Calculated properties

Task: estimate the HSE06+D3 result for C$_8$H$_{10}$ (No. 14) (under 3 GPa).
Answer: volume 7 Å³ per atom
In the lab, C8H10 (P21/c) at ambient pressure shows a volume of 9.18 Å³/atom (160 K, diffraction).

Q: What does GGA-PBEsol give for CaO$_2$ (No. 225)?
A: The volume is 13 Å³ per atom.

Q: What does HSE give for CdTlN$_3$O$_6$ (No. 146)?
A: The volume is 15 Å³ per atom.
Measurements on it find a volume of 14.07 Å³/atom (diffraction).

Q: What does HSE give for MgAgAlTe3 (Cm)?
A: The volume is 32 Å³ per atom.

Task: estimate the rVV10 result for CS$_2$ (No. 64).
Answer: volume 25 Å³ per atom

Task: estimate the GGA-PBEsol result for ordered Cs$_{0.5}$Rb$_{0.5}$KPtTe$_2$ (No. 5) (biaxially strained by -1% in the (010) plane).
Answer: volume 33 Å³ per atom

Task: estimate the GGA-PBEsol result for rhombohedral KNbO$_3$ (No. 160) (biaxially strained by -4.5% in the (11-20) plane).
Answer: volume 12 Å³ per atom
When unstrained KNbO3 (P4mm) is measured, the volume is 12.98 Å³/atom (diffraction).

Task: estimate the PET-MAD-S 1.6 (machine-learned potential) result for V$_4$ZrC$_4$ (No. 87).
Answer: volume 11 Å³ per atom

Task: estimate the GGA-PBEsol result for L12 TiNi3 (Pm-3m).
Answer: volume 11 Å³ per atom
When TiNi3 (P63/mmc) is measured, the volume is 11.67 Å³/atom (diffraction).

Task: estimate the HSE result for Sc$_4$Hf$_2$TlIn (No. 123).
Answer: volume 23 Å³ per atom

Task: estimate the EAM (force field) result for Co2Ni2CuAl5 (P2/m).
Answer: volume 13 Å³ per atom

Task: estimate the rev-vdW-DF2 result for TaVSSe$_3$ (No. 156).
Answer: volume 20 Å³ per atom

Q: What does HSE give for SnGe$_2$C$_3$Si$_2$ (No. 1) (biaxially strained by -1.2% in the (001) plane)?
A: The volume is 14 Å³ per atom.

Task: estimate the r²SCAN result for C6Ge3Si5 (R3m).
Answer: volume 13 Å³ per atom

Task: estimate the GGA-PBEsol result for FeTi2Si2 (P4/mbm).
Answer: volume 14 Å³ per atom

Task: estimate the GGA-PBEsol result for ordered In$_{0.625}$Ga$_{0.375}$P (No. 12).
Answer: volume 19 Å³ per atom

Q: What does r2SCAN+D3(BJ) give for C$_2$H$_{10}$BN (No. 14) (under 3 GPa)?
A: The volume is 7 Å³ per atom.

Task: estimate the GGA-PBEsol result for AsInPbCl$_6$ (No. 149).
Answer: volume 31 Å³ per atom

Task: estimate the BLYP result for TiC (No. 194) (under 8 GPa).
Answer: volume 11 Å³ per atom
When TiC (Fm-3m) at ambient pressure is measured, the volume is 10.13 Å³/atom (diffraction).

Task: estimate the GGA-PBEsol result for Rh6CoNiAl8 (I4/mmm) (+1.5% biaxial strain in the (001) plane).
Answer: volume 13 Å³ per atom

Q: What does HSE give for Ga$_2$B$_3$N$_5$ (No. 8) (biaxially strained by +1.5% in the (010) plane)?
A: The volume is 8 Å³ per atom.

Task: estimate the GGA-PBEsol result for hexagonal WC (-2.4% uniaxial deformation along [1-100]).
Answer: volume 10 Å³ per atom
Experimentally, unstrained WC (P-6m2) has a volume of 10.32 Å³/atom (diffraction).

Q: What does PET-OMAD-S (machine-learned potential) give for BaRh2S6 (P-31m)?
A: The volume is 21 Å³ per atom.

Task: estimate the GGA-PBEsol result for Co$_2$Pt$_6$Ni (No. 69).
Answer: volume 14 Å³ per atom